## orthorhombic In$_3$Au$_2$CuPd$_3$Hf$_3$ (space group Imm2)
DFT (PBEsol) results
average volume per atom: 17 Å3/atom

## HfTiSnO6 (space group P312), at 1.5 GPa
r2SCAN meta-GGA results
average volume per atom: 11 Å3/atom

## Ba2V3O9 (space group P21)
SevenNet-0 (machine-learned potential) results
average volume per atom: 16 Å3/atom
observed: volume 14.70 Å³/atom (diffraction)

## tetragonal CaLi$_2$OTe (space group P4/mmm)
r2SCAN+D4 results
average volume per atom: 17 Å3/atom

## rhombohedral AlGaP$_2$ (space group R$\bar{3}$m), +2% biaxial strain in the (0001) plane
GFN1-xTB (tight binding) results
average volume per atom: 24 Å3/atom

## Ba3CaH4N4 (space group I4mm)
DFT (PBEsol) results
average volume per atom: 16 Å3/atom

## orthorhombic Be$_3$HgS$_2$Se$_2$ (space group Pmm2), -0.8% biaxial strain in the (001) plane
DFT-LDA results
average volume per atom: 17 Å3/atom

## orthorhombic MgGeZn$_2$O$_4$ (space group Pmm2)
rVV10 results
average volume per atom: 14 Å3/atom

## monoclinic MoSSe (space group Cm), +2.25% biaxial strain in the (100) plane
CHGNet 0.3.0+D3(BJ) (machine-learned potential) results
average volume per atom: 19 Å3/atom

## Ca8Pd3Au (space group P422)
HSE06 hybrid DFT results
average volume per atom: 29 Å3/atom

## tetragonal YEu$_4$Ba (space group P4/mmm)
SevenNet-l3i5 (machine-learned potential) results
average volume per atom: 44 Å3/atom

## tetragonal Fe$_2$Sb (space group P4/nmm)
r2SCAN meta-GGA results
average volume per atom: 16 Å3/atom

## orthorhombic PbMnSeTe (space group Pmn2$_1$)
r2SCAN+rVV10 results
remark: not the ground state
average volume per atom: 30 Å3/atom

## tetragonal Zn$_2$Al$_2$Ba (space group I4/mmm)
DFT (PBEsol) results
average volume per atom: 22 Å3/atom

## fergusonite lutetium niobate (space group C2/c)
PET-MAD-S 1.6 (machine-learned potential) results
average volume per atom: 12 Å3/atom

## rhombohedral Al$_2$B$_4$N$_5$Sb (space group R3)
DFT-LDA results
average volume per atom: 10 Å3/atom

## trigonal Sn$_2$HfC$_3$ (space group P3m1)
r2SCAN meta-GGA results
average volume per atom: 16 Å3/atom

## tetragonal NiPd$_2$V (space group P4/mmm)
DFT (PBEsol) results
average volume per atom: 13 Å3/atom

## monoclinic WPbCa$_2$O$_6$ (space group C2/m)
HSEsol results
average volume per atom: 14 Å3/atom

## hexagonal Hf$_2$NS (space group P6$_3$/mmc)
revTPSS results
average volume per atom: 14 Å3/atom

## tetragonal Ti$_5$Rh$_4$Pt (space group P4/mmm)
DFT-LDA results
average volume per atom: 14 Å3/atom

## rhombohedral SnMgCl$_6$ (space group R$\bar{3}$)
PET-MAD-S 1.6 (machine-learned potential) results
average volume per atom: 24 Å3/atom

## Al1 Cr1 H6 (space group No. 148)
HSE03 results
average volume per atom: 9 Å3/atom

## trigonal CuCo$_2$Nb$_3$ (space group P$\bar{3}$m1), -1% uniaxial strain along [11-20]
DFT (PBEsol) results
average volume per atom: 14 Å3/atom